DFT results

Compound; Space group; System; experimental value; Theory; Calculated smallest direct gap [eV]
Mg3CdZn2O6; P3m1; +2% equibiaxial strain in (0001); -; HSE06@PBE; 2.175
rutile hafnia; -; +3.6% equibiaxial strain in (001); unstrained HfO2 (monoclinic, P21/c): smallest direct gap = 5.61 eV (powder, 300 K, diffuse reflectance); TPSS; 3.845
Ge2As2Te5; P-3m1; uniaxially strained by -1% along [11-20]; -; rev-vdW-DF2; 0.350
V2MoO8; -; two-dimensional crystal, uniaxial ε = +1% along the shortest lattice translation; -; DFT-HSE06; 3.087
LaLuAl2O6; P-3m1; -; -; DFT-PBE; 3.578
LaAlO3 (LAO); Imma; -; LaAlO3 (perovskite, R-3c): band gap = 5.6 eV; HSE06@PBE; 5.656
Sr3MgNb2O9; P-3m1; on the lattice of Ba3MgNb2O9; -; HSE06@PBE; 4.779
SnSSe; -; sheet; -; DFT-PBE; 0.663
3C-silicon carbide; -; uniaxially strained by -1.2% along [001]; unstrained SiC (cubic, F-43m): smallest direct gap = 6.0 eV (300 K); HSE06@PBE; 5.780
rock-salt cesium hydride; Fm-3m; -; band gap = 4.4 eV (at zero pressure); GW (G0W0 from PBE); 4.179
ZnSiN2; R3m; at 15 GPa; -; PBE+D3(BJ); 1.128
Cd2ZnTe3; I-4m2; -; -; HSE06@PBE; 1.579